Calculated properties

Ge1 Mg1 O6 Si1 Zn1 (R3), +3% (0001) biaxial strain by DFT-PBE → ε_zz (z normal to the (0001) plane) -1.519 %
ordered AlP0.5As0.5 (R3m) by DFT (LDA) → elastic tensor component C33 155.9 GPa, elastic tensor component C44 38.54 GPa, Poisson's ratio (Voigt–Reuss–Hill average) 0.268, calculated Vickers hardness (empirical relation) 6.603 GPa, v_L (polycrystal) 6.672 km s⁻¹, speed of sound (shear waves, polycrystal) 3.755 km s⁻¹
C15 NbCo2 (Fd-3m), -1.5% biaxial strain in the (001) plane by DFT-PBE → volume per atom 12 Å3/atom [experiment: unstrained NbCo2 (Fd-3m): volume = 12.95 Å³/atom (diffraction)]
Ge1 S1, freestanding sheet, biaxially strained in plane by -2.4% by PBE0@PBE → theoretical direct gap E_g,dir 2.956 eV
Ga2 Ni1 Ru1 (P4/mmm), under +4.5% shear between [100] and [001] by DFT-r2SCAN (remark: doubtful: it includes the strain energy of another functional's geometry) → total energy per atom referenced to zero strain 8.738 meV/atom
Heusler MnPd2Sb (Fm-3m) by TPSS → electronic DOS in a window of about ±0.4 eV centered on the Fermi energy 0.432 states/eV per atom, spin polarisation in the vicinity of the Fermi level -9.13 %, largest atomic spin magnetic moment 4.006 Bohr magnetons [experiment: ordered moment = 4.4 μB (for Mn, magnetic and neutron diffraction study)]
Te3 V2 (R-3) by DFT (LDA) → ΔH_f -0.3 eV atom⁻¹
Co1 Ta2 (I4/mcm), +2% (001) biaxial strain by PW91 → electronic DOS in a window of about ±0.2 eV centered on the Fermi energy 0.921 states/eV per atom